Relaxed structures from a DFT study of Ni on Ge's site in GeO2 (P3121)

They can include metastable forms and reference structures, such as a clean host or a free molecule. Learned potentials proposed many of the starting structures, and made any amorphous part.

A periodic cell (Ge23NiO48, charge -2, net moment 2 μB), relaxed in HSE06:
72
Lattice="-4.9875 -8.6387 0 -9.9751 0 0 0 0 -11.3487" pbc="T T T"
Ge -3.683 -6.163 -11.335
Ge -11.078 -2.058 -11.281
Ge -6.166 -1.737 -11.332
O -4.291 -4.546 -10.962
O -6.767 -0.213 -10.961
O -9.23 -4.768 -10.775
O -1.694 -0.493 -10.81
O -8.67 -7.351 -9.991
O -13.97 -7.091 -9.975
O -11.281 -3.161 -9.951
O -6.249 -2.872 -9.982
Ge -7.644 -8.636 -9.456
Ge -5.24 -4.202 -9.544
Ni -12.915 -8.582 -9.423
Ge -10.23 -4.435 -9.37
O -6.29 -5.474 -8.957
O -8.892 -1.528 -8.987
O -11.219 -5.779 -8.915
O -3.681 -1.282 -8.917
O -6.665 -8.148 -8.109
O -4.231 -3.873 -8.145
O -9.276 -4.063 -7.966
O -11.704 -8.435 -7.907
Ge -11.111 -6.9 -7.553
Ge -6.067 -6.585 -7.638
Ge -8.635 -2.454 -7.616
Ge -3.616 -2.363 -7.563
O -4.453 -6.845 -7.07
O -9.425 -6.972 -7.039
O -7.005 -2.732 -7.014
O -1.992 -2.623 -7.008
O -11.901 -6.066 -6.187
O -6.937 -6.021 -6.227
O -4.497 -1.721 -6.207
O -9.422 -1.839 -6.144
Ge -13.544 -6.261 -5.695
Ge -8.575 -6.281 -5.71
Ge -11.061 -2.009 -5.652
Ge -6.159 -1.941 -5.735
O -4.186 -4.722 -5.154
O -9.181 -4.765 -5.12
O -1.697 -0.463 -5.139
O -6.734 -0.423 -5.125
O -13.756 -7.351 -4.342
O -8.68 -7.346 -4.324
O -11.228 -3.073 -4.279
O -6.222 -2.98 -4.323
Ge -10.187 -4.365 -3.762
Ge -5.207 -4.282 -3.811
Ge -7.749 -0.004 -3.782
Ge -2.693 -0.013 -3.784
O -6.262 -5.572 -3.309
O -11.207 -5.664 -3.25
O -8.767 -1.304 -3.238
O -3.702 -1.308 -3.241
O -11.746 -8.214 -2.423
O -6.69 -8.19 -2.429
O -9.181 -3.926 -2.409
O -4.223 -3.879 -2.439
Ge -6.096 -6.633 -1.934
Ge -8.571 -2.383 -1.872
Ge -11.159 -6.694 -1.83
Ge -3.63 -2.359 -1.84
O -4.448 -6.778 -1.463
O -9.502 -6.926 -1.35
O -6.935 -2.572 -1.361
O -1.992 -2.631 -1.326
O -6.992 -6.021 -0.57
O -12.012 -5.909 -0.55
O -9.474 -1.795 -0.516
O -4.483 -1.649 -0.523
Ge -8.613 -6.278 -0.003

A periodic cell (Ge23NiO48, charge -4), relaxed in HSE06 with forces of up to 0.18 eV/Å left:
72
Lattice="-4.9875 -8.6387 0 -9.9751 0 0 0 0 -11.3487" pbc="T T T"
Ge -10.971 -1.926 -11.326
Ge -6.094 -1.75 -11.329
Ge -13.564 -6.471 -11.127
O -6.536 -0.194 -10.965
O -4.254 -4.846 -10.859
O -1.709 -0.394 -10.894
O -9.263 -4.715 -10.844
O -6.243 -3.006 -10.072
O -8.665 -7.305 -10.013
O -11.235 -3.005 -10.008
O -13.792 -7.379 -9.732
Ge -7.676 -8.636 -9.511
Ge -5.237 -4.302 -9.548
Ge -10.204 -4.288 -9.396
O -11.318 -5.512 -8.956
O -8.906 -1.407 -9.037
O -3.711 -1.285 -8.98
O -6.29 -5.557 -8.927
Ni -12.73 -8.578 -8.718
O -4.244 -3.875 -8.173
O -6.721 -8.208 -8.134
O -9.162 -3.949 -8.084
Ge -11.426 -6.897 -7.809
Ge -8.404 -2.344 -7.652
Ge -6.174 -6.652 -7.582
Ge -3.657 -2.349 -7.594
O -6.928 -1.175 -7.598
O -9.698 -7.013 -7.177
O -2.031 -2.607 -7.044
O -4.604 -6.9 -6.923
O -7.268 -3.246 -6.518
O -12.018 -6.022 -6.277
O -9.444 -1.704 -6.259
O -4.558 -1.749 -6.258
O -7.16 -6.167 -6.242
Ge -6.308 -1.888 -5.948
Ge -8.843 -6.357 -5.842
Ge -3.631 -6.202 -5.661
Ge -11.041 -1.957 -5.743
O -9.379 -4.843 -5.186
O -4.285 -4.662 -5.2
O -1.746 -0.439 -5.19
O -6.728 -0.341 -5.157
O -8.84 -7.396 -4.411
O -11.22 -2.998 -4.33
O -13.722 -7.241 -4.248
O -6.094 -2.713 -4.25
Ge -12.694 -8.587 -3.816
Ge -7.711 -8.578 -3.842
Ge -10.232 -4.319 -3.782
Ge -5.203 -4.098 -3.821
O -8.745 -1.227 -3.256
O -6.163 -5.434 -3.206
O -3.67 -1.212 -3.164
O -11.26 -5.556 -3.133
O -11.684 -8.195 -2.456
O -6.68 -8.048 -2.54
O -9.127 -3.864 -2.506
O -4.053 -3.86 -2.518
Ge -6.017 -6.572 -1.899
Ge -3.512 -2.354 -1.856
Ge -8.496 -2.338 -1.934
Ge -11.139 -6.698 -1.798
O -9.454 -6.873 -1.387
O -6.879 -2.567 -1.388
O -1.847 -2.543 -1.387
O -4.462 -6.979 -1.264
O -6.971 -5.977 -0.557
O -9.37 -1.714 -0.569
O -12 -6.04 -0.464
O -4.373 -1.849 -0.459
Ge -8.602 -6.219 -0.017

A periodic cell (Ge23NiO48, charge -4), relaxed in HSE06 with forces of up to 0.14 eV/Å left:
72
Lattice="-4.9875 -8.6387 0 -9.9751 0 0 0 0 -11.3487" pbc="T T T"
Ge -10.999 -1.923 -11.324
Ge -6.123 -1.759 -11.261
Ge -13.619 -6.408 -11.189
O -4.295 -4.782 -10.904
O -1.719 -0.386 -10.892
O -9.25 -4.698 -10.836
O -6.604 -0.242 -10.748
O -8.677 -7.314 -10.015
O -11.259 -3.019 -10.023
O -6.25 -3.007 -10.011
O -13.871 -7.351 -9.828
Ge -7.674 -8.632 -9.502
Ge -5.23 -4.307 -9.528
Ge -10.197 -4.269 -9.387
O -8.94 -1.509 -9.054
O -11.3 -5.505 -8.964
O -3.687 -1.303 -8.978
O -6.287 -5.559 -8.919
Ni -7.698 -0.002 -8.926
O -4.207 -3.898 -8.173
O -6.71 -8.206 -8.132
O -9.158 -3.987 -8.058
Ge -11.375 -6.898 -7.812
Ge -6.142 -6.658 -7.58
Ge -8.39 -2.382 -7.645
Ge -3.63 -2.367 -7.589
O -6.92 -1.203 -7.578
O -9.641 -6.987 -7.17
O -4.55 -6.902 -6.964
O -2 -2.616 -7.044
O -7.245 -3.293 -6.512
O -11.985 -6.015 -6.274
O -4.535 -1.776 -6.254
O -7.098 -6.182 -6.215
O -9.419 -1.723 -6.242
Ge -6.296 -1.909 -5.961
Ge -8.793 -6.334 -5.833
Ge -3.599 -6.209 -5.674
Ge -11.022 -1.962 -5.736
O -9.347 -4.825 -5.176
O -4.266 -4.678 -5.189
O -1.743 -0.448 -5.187
O -6.683 -0.35 -5.146
O -8.816 -7.372 -4.401
O -13.707 -7.266 -4.276
O -11.209 -2.993 -4.317
O -6.09 -2.714 -4.252
Ge -12.671 -8.599 -3.824
Ge -7.717 -8.587 -3.847
Ge -10.213 -4.311 -3.78
Ge -5.211 -4.108 -3.831
O -8.729 -1.237 -3.269
O -6.2 -5.435 -3.243
O -3.698 -1.209 -3.172
O -11.259 -5.541 -3.147
O -6.702 -8.061 -2.53
O -9.12 -3.863 -2.489
O -4.107 -3.847 -2.489
O -11.718 -8.186 -2.415
Ge -6.054 -6.563 -1.929
Ge -8.511 -2.325 -1.926
Ge -11.156 -6.67 -1.808
Ge -3.563 -2.333 -1.845
O -9.483 -6.872 -1.367
O -1.898 -2.531 -1.378
O -4.471 -6.915 -1.342
O -6.9 -2.519 -1.342
O -6.988 -5.971 -0.573
O -9.407 -1.688 -0.585
O -12.019 -6.024 -0.472
O -4.423 -1.776 -0.458
Ge -8.612 -6.212 -0.007

A periodic cell (Ge23NiO48, charge -3, net moment 1 μB), relaxed in HSE06 with forces of up to 0.11 eV/Å left:
72
Lattice="-4.9875 -8.6387 0 -9.9751 0 0 0 0 -11.3487" pbc="T T T"
Ge -11.071 -2.064 -11.291
Ge -6.126 -1.764 -11.271
Ge -13.626 -6.335 -11.23
O -4.256 -4.71 -10.877
O -1.694 -0.49 -10.856
O -9.25 -4.767 -10.791
O -6.592 -0.246 -10.729
O -8.636 -7.35 -10.041
O -11.291 -3.152 -9.96
O -6.261 -2.994 -10.011
O -13.921 -7.354 -9.931
Ge -5.23 -4.281 -9.513
Ge -2.667 -0.027 -9.499
Ge -10.281 -4.475 -9.382
Ni -12.667 -8.582 -9.096
O -8.905 -1.474 -8.989
O -3.675 -1.337 -8.987
O -11.289 -5.786 -8.936
O -6.261 -5.572 -8.945
O -6.727 -8.214 -8.104
O -4.232 -3.891 -8.13
O -9.302 -4.075 -8.003
Ge -11.251 -7.129 -7.651
Ge -8.664 -2.47 -7.654
Ge -6.126 -6.663 -7.6
Ge -3.611 -2.367 -7.581
O -6.486 -0.333 -7.463
O -9.527 -7.01 -7.149
O -4.543 -6.963 -6.975
O -7.085 -2.82 -6.986
O -1.988 -2.635 -7.018
O -7.057 -6.053 -6.258
O -11.964 -6.25 -6.228
O -9.448 -1.815 -6.177
O -4.451 -1.696 -6.235
Ge -6.212 -1.623 -6.029
Ge -8.721 -6.305 -5.805
Ge -13.587 -6.294 -5.659
Ge -11.077 -1.983 -5.667
O -9.312 -4.792 -5.184
O -4.184 -4.711 -5.222
O -1.714 -0.435 -5.155
O -6.686 -0.303 -4.963
O -6.191 -2.793 -4.516
O -8.763 -7.338 -4.387
O -11.237 -3.031 -4.271
O -13.8 -7.306 -4.242
Ge -5.247 -4.099 -3.963
Ge -7.692 -8.569 -3.812
Ge -10.21 -4.344 -3.772
Ge -12.761 -8.598 -3.694
O -6.234 -5.423 -3.342
O -11.246 -5.606 -3.189
O -8.807 -1.264 -3.195
O -3.687 -1.202 -3.189
O -4.227 -3.801 -2.56
O -6.681 -8.04 -2.503
O -9.132 -3.919 -2.466
O -11.81 -8.179 -2.298
Ge -6.048 -6.5 -1.986
Ge -8.559 -2.378 -1.873
Ge -3.61 -2.342 -1.87
Ge -11.159 -6.661 -1.791
O -9.483 -6.897 -1.378
O -4.452 -6.794 -1.407
O -1.971 -2.634 -1.352
O -6.921 -2.498 -1.349
O -6.983 -5.929 -0.616
O -12.001 -5.962 -0.464
O -9.459 -1.831 -0.504
O -4.45 -1.729 -0.494
Ge -8.585 -6.248 -0.032

A periodic cell (Ge23NiO48, charge +6), relaxed in HSE06 with forces of up to 0.23 eV/Å left:
72
Lattice="-4.9875 -8.6387 0 -9.9751 0 0 0 0 -11.3487" pbc="T T T"
Ge -11.079 -2.028 -11.308
O -4.661 -4.206 -11.023
O -9.475 -4.961 -10.79
O -1.598 -0.502 -10.692
Ge -11.127 -4.95 -10.352
O -12.628 -8.164 -10.285
O -11.606 -3.307 -10.179
O -8.864 -7.57 -10.113
O -6.922 -0.443 -10.132
O -6.233 -2.843 -9.706
Ge -2.767 -0.091 -9.466
O -11.731 -6.158 -9.249
Ge -5.236 -4.302 -9.225
O -6.106 -5.742 -9.058
O -3.774 -1.432 -8.97
O -8.668 -1.99 -8.72
Ni -6.875 -1.4 -8.539
O -8.86 -3.204 -8.301
O -6.925 -8.219 -8.024
O -4.102 -3.963 -8
Ge -11.279 -6.85 -7.658
O -11.579 -8.595 -7.63
Ge -6.143 -6.749 -7.596
Ge -3.475 -2.374 -7.537
O -9.581 -6.57 -7.346
O -4.542 -7 -7.029
O -1.824 -2.494 -7.044
O -6.916 -2.435 -6.806
Ge -8.59 -2.995 -6.461
O -7.065 -5.808 -6.422
O -12.035 -6.086 -6.312
O -4.322 -1.629 -6.198
Ge -8.675 -6.193 -5.926
O -9.43 -1.625 -5.898
Ge -13.631 -6.361 -5.675
Ge -1.191 -1.718 -5.618
O -9.151 -4.405 -5.428
Ge -5.859 -1.724 -5.445
O -1.781 -0.152 -5.212
O -4.164 -4.771 -5.12
O -6.518 -0.264 -4.836
O -8.847 -7.097 -4.463
O -13.797 -7.387 -4.282
O -11.352 -2.844 -4.279
O -6.083 -2.914 -4.191
Ge -7.811 -8.393 -3.881
Ge -5.221 -4.359 -3.845
Ge -10.274 -4.094 -3.826
Ge -12.73 -8.585 -3.623
O -11.209 -5.515 -3.457
O -3.807 -1.148 -3.405
O -6.344 -5.501 -3.245
O -8.602 -1.353 -3.095
O -9.196 -3.937 -2.498
O -6.895 -8.11 -2.421
O -4.108 -3.87 -2.313
O -11.984 -7.944 -2.168
Ge -11.063 -6.514 -2.043
Ge -3.506 -2.068 -1.99
Ge -6.242 -6.603 -1.893
Ge -8.554 -2.474 -1.78
O -1.925 -2.465 -1.464
O -9.523 -6.908 -1.437
O -4.54 -6.584 -1.397
O -6.944 -2.947 -1.246
Ge -3.792 -5.11 -1
O -12.045 -5.472 -0.653
O -4.527 -1.596 -0.639
O -7.04 -5.992 -0.477
O -9.388 -1.964 -0.343
Ge -5.74 -2.687 -0.092
Ge -8.649 -6.392 -0.006

A periodic cell (Ge23NiO48, charge +6), relaxed in HSE06 with forces of up to 0.22 eV/Å left:
72
Lattice="-4.9875 -8.6387 0 -9.9751 0 0 0 0 -11.3487" pbc="T T T"
Ge -8.619 -6.358 -11.331
O -4.64 -4.187 -11.023
O -9.433 -4.9 -10.82
O -1.57 -0.419 -10.736
O -13.277 -8.158 -10.509
Ge -11.076 -4.852 -10.359
O -7.449 -0.338 -10.322
O -11.58 -3.22 -10.227
O -8.797 -7.471 -10.03
O -6.159 -2.763 -9.711
Ge -2.705 -0.04 -9.464
O -11.681 -5.937 -9.158
Ge -5.23 -4.253 -9.232
O -6.148 -5.66 -9.011
O -3.69 -1.404 -9.016
O -8.774 -2.615 -8.898
Ni -7.179 -1.466 -8.495
O -9.069 -3.598 -8.097
O -6.83 -8.202 -8.025
O -4.089 -3.937 -8.01
O -11.623 -8.414 -7.921
Ge -6.107 -6.707 -7.577
Ge -11.186 -6.645 -7.646
Ge -3.479 -2.34 -7.574
O -9.496 -6.585 -7.275
O -4.479 -6.933 -7.056
O -1.853 -2.514 -7.029
O -6.957 -2.537 -6.734
Ge -8.584 -3.099 -6.368
O -7.005 -5.834 -6.331
O -4.384 -1.575 -6.28
O -11.964 -6.076 -6.228
O -9.435 -1.676 -5.968
Ge -8.612 -6.221 -5.834
Ge -13.597 -6.33 -5.669
Ge -1.184 -1.753 -5.624
Ge -5.86 -1.79 -5.444
O -9.131 -4.47 -5.309
O -1.747 -0.179 -5.201
O -4.142 -4.751 -5.108
O -6.567 -0.288 -4.98
O -8.816 -7.139 -4.393
O -13.769 -7.375 -4.289
O -11.324 -2.875 -4.281
O -6.026 -2.906 -4.128
Ge -7.758 -8.433 -3.855
Ge -5.18 -4.369 -3.807
Ge -10.275 -4.12 -3.759
Ge -12.7 -8.596 -3.68
O -11.217 -5.53 -3.387
O -3.779 -1.177 -3.423
O -6.319 -5.51 -3.237
O -8.528 -1.402 -3.173
O -6.839 -8.132 -2.404
O -9.197 -3.934 -2.439
O -4.076 -3.885 -2.296
O -11.926 -8.007 -2.217
Ge -11.05 -6.557 -1.996
Ge -3.499 -2.086 -1.998
Ge -6.217 -6.61 -1.882
Ge -8.517 -2.455 -1.795
O -1.902 -2.438 -1.494
O -9.515 -6.938 -1.375
O -4.509 -6.579 -1.398
O -6.924 -2.941 -1.231
Ge -3.766 -5.112 -0.961
O -4.509 -1.569 -0.661
O -12.024 -5.491 -0.615
O -7.012 -5.978 -0.48
O -9.377 -1.873 -0.407
Ge -5.724 -2.635 -0.081
Ge -11.061 -1.949 -0.008

A periodic cell (Ge23NiO48, charge -4, net moment 2 μB), relaxed in HSE06:
72
Lattice="-4.9875 -8.6387 0 -9.9751 0 0 0 0 -11.3487" pbc="T T T"
Ge -3.664 -6.142 -11.329
Ge -11.071 -2.055 -11.276
Ge -6.16 -1.713 -11.341
O -4.295 -4.529 -10.968
O -6.769 -0.19 -10.962
O -9.225 -4.753 -10.774
O -1.683 -0.48 -10.808
O -8.685 -7.343 -9.988
O -13.943 -7.062 -9.955
O -6.258 -2.849 -9.984
O -11.302 -3.16 -9.939
Ge -7.656 -8.636 -9.456
Ge -5.256 -4.192 -9.548
Ni -12.951 -8.601 -9.436
Ge -10.241 -4.44 -9.371
O -6.313 -5.473 -8.973
O -8.914 -1.547 -8.974
O -11.23 -5.789 -8.92
O -3.691 -1.295 -8.923
O -6.659 -8.157 -8.112
O -4.234 -3.887 -8.147
O -9.275 -4.084 -7.962
O -11.721 -8.448 -7.933
Ge -11.118 -6.919 -7.557
Ge -6.065 -6.583 -7.645
Ge -8.63 -2.476 -7.605
Ge -3.602 -2.376 -7.558
O -9.424 -7.002 -7.053
O -4.442 -6.844 -7.078
O -6.983 -2.743 -7.035
O -1.966 -2.643 -7.016
O -11.887 -6.077 -6.185
O -6.939 -6.008 -6.232
O -4.482 -1.707 -6.202
O -9.399 -1.843 -6.13
Ge -8.583 -6.283 -5.717
Ge -13.543 -6.244 -5.691
Ge -6.157 -1.923 -5.743
Ge -11.052 -2.008 -5.642
O -4.176 -4.686 -5.171
O -1.692 -0.45 -5.15
O -9.202 -4.76 -5.137
O -6.747 -0.397 -5.146
O -13.782 -7.33 -4.328
O -8.699 -7.343 -4.322
O -11.243 -3.069 -4.262
O -6.248 -2.965 -4.323
Ge -10.2 -4.379 -3.755
Ge -5.218 -4.271 -3.818
Ge -7.77 -0.002 -3.783
Ge -2.696 -0.011 -3.783
O -6.265 -5.583 -3.32
O -11.232 -5.684 -3.249
O -8.797 -1.316 -3.249
O -3.721 -1.311 -3.245
O -11.749 -8.244 -2.41
O -6.682 -8.206 -2.418
O -9.169 -3.958 -2.398
O -4.236 -3.886 -2.426
Ge -6.076 -6.639 -1.934
Ge -8.568 -2.396 -1.879
Ge -11.154 -6.715 -1.82
Ge -3.629 -2.36 -1.838
O -4.418 -6.792 -1.451
O -9.48 -6.937 -1.357
O -6.916 -2.558 -1.371
O -1.983 -2.638 -1.325
O -6.959 -6.004 -0.554
O -11.982 -5.891 -0.53
O -9.453 -1.801 -0.498
O -4.468 -1.624 -0.509
Ge -8.594 -6.265 -0.008

A periodic cell (Ge23NiO48, charge -3, net moment 3 μB), relaxed in HSE06:
72
Lattice="-4.9875 -8.6387 0 -9.9751 0 0 0 0 -11.3487" pbc="T T T"
Ge -3.674 -6.153 -11.336
Ge -11.077 -2.054 -11.281
Ge -6.163 -1.728 -11.334
O -4.292 -4.539 -10.965
O -6.766 -0.204 -10.958
O -9.229 -4.759 -10.776
O -1.694 -0.485 -10.811
O -8.68 -7.345 -9.987
O -13.955 -7.08 -9.971
O -6.254 -2.865 -9.983
O -11.289 -3.156 -9.945
Ge -7.654 -8.636 -9.456
Ge -5.247 -4.201 -9.545
Ni -12.929 -8.588 -9.428
Ge -10.234 -4.434 -9.37
O -6.301 -5.477 -8.965
O -8.898 -1.532 -8.977
O -11.224 -5.78 -8.917
O -3.689 -1.29 -8.921
O -6.664 -8.155 -8.11
O -4.233 -3.881 -8.144
O -9.273 -4.07 -7.965
O -11.71 -8.438 -7.92
Ge -11.112 -6.907 -7.555
Ge -6.066 -6.587 -7.641
Ge -8.63 -2.463 -7.609
Ge -3.61 -2.371 -7.561
O -4.447 -6.846 -7.076
O -9.423 -6.984 -7.046
O -6.992 -2.738 -7.022
O -1.978 -2.632 -7.014
O -11.894 -6.071 -6.186
O -6.936 -6.017 -6.228
O -4.487 -1.716 -6.202
O -9.41 -1.84 -6.136
Ge -13.544 -6.253 -5.694
Ge -8.578 -6.282 -5.712
Ge -6.156 -1.934 -5.737
Ge -11.057 -2.006 -5.649
O -4.183 -4.706 -5.162
O -9.189 -4.76 -5.129
O -1.697 -0.455 -5.146
O -6.737 -0.41 -5.134
O -13.767 -7.342 -4.336
O -8.692 -7.345 -4.322
O -11.235 -3.069 -4.272
O -6.234 -2.974 -4.321
Ge -10.192 -4.37 -3.761
Ge -5.214 -4.28 -3.813
Ge -7.757 -0.003 -3.782
Ge -2.697 -0.014 -3.784
O -11.218 -5.673 -3.252
O -6.266 -5.58 -3.314
O -8.779 -1.31 -3.244
O -3.714 -1.312 -3.244
O -11.748 -8.227 -2.416
O -6.689 -8.2 -2.422
O -9.177 -3.941 -2.403
O -4.231 -3.886 -2.431
Ge -6.089 -6.639 -1.934
Ge -8.571 -2.389 -1.875
Ge -11.155 -6.702 -1.828
Ge -3.632 -2.361 -1.84
O -4.434 -6.785 -1.46
O -9.49 -6.93 -1.355
O -6.927 -2.565 -1.364
O -1.99 -2.636 -1.326
O -6.975 -6.014 -0.56
O -11.997 -5.899 -0.543
O -9.466 -1.794 -0.509
O -4.476 -1.638 -0.516
Ge -8.605 -6.271 -0.004

A periodic cell (Ge23NiO48, charge +2, net moment 4 μB), relaxed in HSE06 with forces of up to 0.26 eV/Å left:
72
Lattice="-4.9875 -8.6387 0 -9.9751 0 0 0 0 -11.3487" pbc="T T T"
Ge -8.682 -6.3 -11.34
Ge -11.099 -2.013 -11.291
O -6.773 -0.32 -11.058
O -9.326 -4.774 -10.836
O -4.18 -4.546 -10.83
O -1.717 -0.455 -10.809
O -8.761 -7.361 -9.966
O -6.288 -2.886 -9.993
O -11.311 -3.091 -9.929
Ni -11.926 -8.187 -9.54
Ge -10.301 -4.415 -9.452
Ge -5.266 -4.205 -9.495
Ge -7.676 -8.614 -9.441
O -8.859 -0.189 -9.222
O -6.215 -5.578 -9.022
O -11.209 -5.814 -8.906
O -9.054 -1.391 -8.904
O -3.739 -1.247 -8.91
O -6.651 -8.153 -8.111
O -9.234 -3.976 -8.117
O -4.285 -3.853 -8.106
O -11.599 -8.25 -7.835
Ge -6.043 -6.604 -7.613
Ge -3.619 -2.344 -7.573
Ge -10.99 -6.682 -7.365
Ge -8.61 -2.577 -7.368
O -4.375 -6.784 -7.14
O -1.983 -2.628 -7.053
O -9.319 -6.829 -6.986
O -6.95 -2.664 -6.984
O -6.824 -5.973 -6.181
O -9.484 -1.732 -6.166
O -4.458 -1.695 -6.185
O -11.899 -5.95 -6.095
Ge -13.56 -6.257 -5.68
Ge -1.175 -1.975 -5.665
Ge -8.45 -6.202 -5.619
Ge -6.072 -1.938 -5.628
O -9.069 -4.635 -5.162
O -1.757 -0.419 -5.184
O -4.157 -4.724 -5.06
O -6.774 -0.443 -5.13
O -13.798 -7.368 -4.36
O -8.674 -7.286 -4.268
O -11.238 -3.038 -4.297
O -6.141 -2.97 -4.211
Ge -5.254 -4.38 -3.784
Ge -10.156 -4.311 -3.824
Ge -7.801 -0.025 -3.784
Ge -2.745 -0.03 -3.816
O -11.129 -5.691 -3.432
O -6.36 -5.593 -3.276
O -3.736 -1.393 -3.324
O -8.813 -1.322 -3.232
O -6.776 -8.284 -2.405
O -11.805 -8.196 -2.43
O -9.248 -3.94 -2.391
O -4.181 -4.022 -2.26
Ge -11.113 -6.672 -2.002
Ge -6.263 -6.708 -1.928
Ge -8.633 -2.402 -1.874
Ge -3.576 -2.304 -1.87
O -4.581 -6.741 -1.451
O -6.966 -2.633 -1.417
O -9.571 -7.012 -1.308
O -1.986 -2.67 -1.326
Ge -3.744 -5.337 -0.922
O -12.06 -5.77 -0.809
O -7.067 -6.031 -0.556
O -4.482 -1.695 -0.546
O -9.453 -1.822 -0.449
Ge -6.149 -1.896 -0.078

A periodic cell (Ge23NiO48, charge +1, net moment 3 μB), relaxed in HSE06 with forces of up to 0.31 eV/Å left:
72
Lattice="-4.9875 -8.6387 0 -9.9751 0 0 0 0 -11.3487" pbc="T T T"
O -6.791 -0.418 -10.965
O -9.258 -4.751 -10.834
O -4.229 -4.676 -10.811
O -1.687 -0.398 -10.814
O -13.748 -7.315 -10.016
O -8.735 -7.343 -9.977
O -11.244 -3.008 -9.96
O -6.283 -2.971 -9.986
Ge -7.692 -8.629 -9.455
Ge -10.272 -4.361 -9.483
Ge -5.266 -4.279 -9.449
Ni -7.55 -0.039 -9.428
O -6.237 -5.629 -8.96
O -3.735 -1.295 -8.954
O -11.285 -5.662 -8.932
O -8.85 -1.29 -8.831
O -6.695 -8.216 -8.084
O -9.237 -3.966 -8.114
O -4.271 -3.88 -8.084
O -11.653 -8.246 -7.982
Ge -6.09 -6.671 -7.564
Ge -3.628 -2.35 -7.576
Ge -11.057 -6.669 -7.515
Ge -8.649 -2.514 -7.424
O -4.433 -6.897 -7.081
O -9.398 -6.843 -7.058
O -6.979 -2.612 -7.046
O -1.995 -2.612 -7.038
O -11.925 -6.026 -6.157
O -6.917 -6.008 -6.182
O -9.509 -1.715 -6.172
O -4.486 -1.689 -6.211
Ge -13.579 -6.27 -5.675
Ge -8.56 -6.228 -5.661
Ge -6.107 -1.95 -5.663
Ge -1.191 -1.952 -5.646
O -9.189 -4.68 -5.163
O -4.216 -4.729 -5.162
O -6.763 -0.429 -5.155
O -1.772 -0.4 -5.153
O -13.747 -7.339 -4.309
O -8.745 -7.297 -4.299
O -11.263 -3.025 -4.287
O -6.253 -3.039 -4.317
Ge -7.75 -8.622 -3.78
Ge -10.213 -4.319 -3.791
Ge -5.212 -4.328 -3.793
Ge -7.746 -0.01 -3.781
O -11.22 -5.646 -3.3
O -6.23 -5.638 -3.278
O -3.772 -1.305 -3.279
O -8.767 -1.313 -3.249
O -11.738 -8.231 -2.413
O -6.764 -8.23 -2.397
O -9.25 -3.921 -2.398
O -4.224 -3.918 -2.414
Ge -11.091 -6.699 -1.924
Ge -6.154 -6.688 -1.899
Ge -8.615 -2.39 -1.889
Ge -3.602 -2.373 -1.914
O -9.472 -6.95 -1.363
O -6.96 -2.645 -1.411
O -1.965 -2.598 -1.38
O -4.515 -6.96 -1.339
O -11.956 -6.004 -0.557
O -6.984 -6.007 -0.531
O -9.437 -1.767 -0.478
O -4.449 -1.737 -0.528
Ge -3.627 -6.155 -0.099
Ge -6.098 -1.972 -0.063
Ge -8.617 -6.281 -0.002
Ge -11.1 -1.954 -0.002

A periodic cell (Ge23NiO48, charge +3, net moment 3 μB), relaxed in HSE06 with forces of up to 0.34 eV/Å left:
72
Lattice="-4.9875 -8.6387 0 -9.9751 0 0 0 0 -11.3487" pbc="T T T"
Ge -8.664 -6.264 -11.342
Ge -11.067 -1.982 -11.288
O -6.713 -0.37 -11.09
O -4.111 -4.485 -10.85
O -9.299 -4.734 -10.835
O -1.713 -0.432 -10.811
O -8.786 -7.343 -9.98
O -6.265 -2.904 -10.019
O -11.181 -2.983 -9.861
Ni -11.93 -8.558 -9.492
Ge -7.719 -8.614 -9.465
Ge -5.234 -4.228 -9.524
Ge -10.236 -4.37 -9.425
O -8.943 -0.039 -9.393
O -6.142 -5.644 -9.105
O -3.802 -1.244 -8.951
O -11.245 -5.708 -8.927
O -9.31 -1.023 -8.831
O -6.708 -8.164 -8.11
O -9.133 -4.087 -8.087
O -4.317 -3.857 -8.101
O -11.692 -8.196 -7.871
Ge -6.05 -6.62 -7.661
Ge -3.679 -2.328 -7.595
Ge -11.075 -6.601 -7.439
O -4.42 -6.842 -7.102
O -2.047 -2.589 -7.064
O -9.433 -6.905 -6.991
O -7.004 -2.9 -6.705
Ge -8.669 -3.303 -6.645
O -6.912 -5.921 -6.295
O -4.522 -1.646 -6.23
O -11.951 -5.896 -6.139
O -9.534 -1.908 -6.121
Ge -8.477 -6.313 -5.696
Ge -3.623 -6.228 -5.68
Ge -1.248 -1.941 -5.677
Ge -6.07 -1.957 -5.544
O -9.086 -4.59 -5.315
O -1.74 -0.361 -5.181
O -4.215 -4.692 -5.096
O -6.787 -0.435 -5.145
O -13.77 -7.303 -4.323
O -8.64 -7.236 -4.25
O -11.346 -3.054 -4.324
O -6.057 -2.891 -4.059
Ge -12.773 -8.625 -3.791
Ge -7.687 -8.627 -3.783
Ge -10.219 -4.259 -3.84
Ge -5.231 -4.364 -3.748
O -11.015 -5.749 -3.541
O -6.324 -5.6 -3.267
O -3.677 -1.37 -3.337
O -8.805 -1.287 -3.251
O -9.211 -3.91 -2.493
O -6.737 -8.261 -2.375
O -11.769 -8.184 -2.438
O -4.116 -4.027 -2.266
Ge -11.052 -6.663 -2.045
Ge -6.223 -6.685 -1.888
Ge -8.628 -2.373 -1.903
Ge -3.522 -2.301 -1.893
O -4.544 -6.726 -1.405
O -6.977 -2.689 -1.449
O -9.508 -6.968 -1.346
O -1.942 -2.666 -1.315
O -11.983 -5.696 -0.902
Ge -3.68 -5.318 -0.926
O -4.464 -1.689 -0.596
O -7.039 -5.992 -0.534
O -9.425 -1.783 -0.472
Ge -6.108 -1.986 -0.142
